| formula | symmetry | system | functional | remark | result | lab value |
|---|---|---|---|---|---|---|
| MnNi4 | #139 | - | vdW-DF | doubtful | density of states within about 0.2 eV of the Fermi level 1.738 states/eV per atom | - |
| Li2TaNbS6 | #146 | neutral V(Li) (site 1 of 2), 30-atom simulation cell | HSEsol | doubtful | theoretical widest gap near the Fermi level 1.306 eV; net spin moment of the cell 0.000 μB; largest spin moment on one atom 0.073 μB | - |
| LaZnPt4 | #65 | - | DFT-PBEsol | doubtful: the cell and its end members may not have kept one structure | energy of mixing from LaZn5 and LaPt5 in the P6/mmm structure -157.4 meV/atom | - |
| Zn3SeTe2 | #36 | neutral V(Zn) (site 1 of 3), 24-atom simulation cell | PBE+D3(BJ) | doubtful | net spin moment of the cell 0.366 μB; largest spin moment on one atom 0.146 μB | - |
| TiNbB2 | Amm2 | neutral Nb vacancy, 28-atom cell | DFT-r2SCAN | - | density of states within about 0.4 eV of the Fermi level 0.429 states/eV per atom | - |
| Al2NP | P3m1 | (11-20) surface, 5.2 Å film | DFT-PBE | - | ionization potential 5.39 eV | - |
| Sb2Te3 | - | freestanding sheet | AM05 | - | ionization potential 5.00 eV | - |
| MgSiO3 | #12 | - | rigid-ion Morse (force field) | - | highest zone-centre vibration of the computed cell 983.3 cm⁻¹ | - |
| ordered In0.5Al0.5P | #26 | - | PBE0@PBE | - | theoretical widest gap near the Fermi level 2.837 eV; theoretical gap between filled and empty levels 2.837 eV | In0.5Al0.5P (alloy, F-43m): smallest direct gap = 2.61 eV (film, 6e+17 carriers per cm³, p-type cladding layer in laser structure, photoreflectance) |
| CoNiSi2 | - | (110) film, about 9 Å thick ({110} on the underlying tetragonal axes), with Au for the outermost Co | DFT-r2SCAN | - | work function 4.83 eV | - |
| Ti2VN3 | #139 | Fe(V), site fraction 1/5 | DFT-HSE06 | - | net spin moment of the cell 9.867 μB; largest spin moment on one atom 3.534 μB | - |
| Cd2PI | #156 | (11-20) surface plane, 4.3 Å slab | PBE0@PBE | - | ionization potential 6.53 eV | - |
| GeSi8C3 | #156 | neutral V(Si) (site 6 of 8), 36-atom simulation cell, with respect to the elemental phases | MS2 | doubtful: it includes the strain energy of another functional's geometry | formation energy -1.60 eV | - |
| rock-salt NaI | - | - | SevenNet-0 (machine-learned potential) | - | volume 34.5 Å³ per atom | volume = 33.90 Å³/atom (diffraction) |
| LiMg2Sn | #8 | (010) surface plane, 5.0 Å slab | DFT (LDA) | - | density of states within about 0.2 eV of the Fermi level 0.499 states/eV per atom | - |
| MoSe2 | - | sheet | DFT-HSE06 | - | ionization potential 5.73 eV | - |
| ZrTi2Ga4 | #139 | neutral V(Ga), 28-atom simulation cell | DFT-r2SCAN | - | mean outward shift of the defect site's first shell of neighbours -0.057 Å; largest shift of a host atom 0.070 Å | - |
| MnZn | #221 | (110) surface plane, 4.2 Å slab | SevenNet-0 (machine-learned potential) | - | surface energy 1.09 J/m² | - |
| WHfO4 | #47 | - | DFT-PBEsol | - | volume 11.8 Å³ per atom | - |
| α-PbF2 | Pnma | (010) surface, 7.7 Å film | DFT-r2SCAN | - | ionization potential 6.91 eV | - |
| AgTlTe | #62 | (010) surface plane, 7.4 Å slab | MACE-MPA-0 (machine-learned potential) | - | surface energy 0.18 J/m² | - |
| In4AlP3As2 | #8 | (010) surface plane, 6.2 Å slab | MACE-MPA-0 (machine-learned potential) | - | surface energy 0.56 J/m² | - |
| HfSSe | - | neutral V(Se) in a sheet, 36-atom simulation cell | DFT-PBE | doubtful | work function 4.76 eV | - |
| Ba2LaNbO6 | C2/m | (010) surface, 12.1 Å film | DFT-PBEsol | - | ionization potential 5.01 eV | - |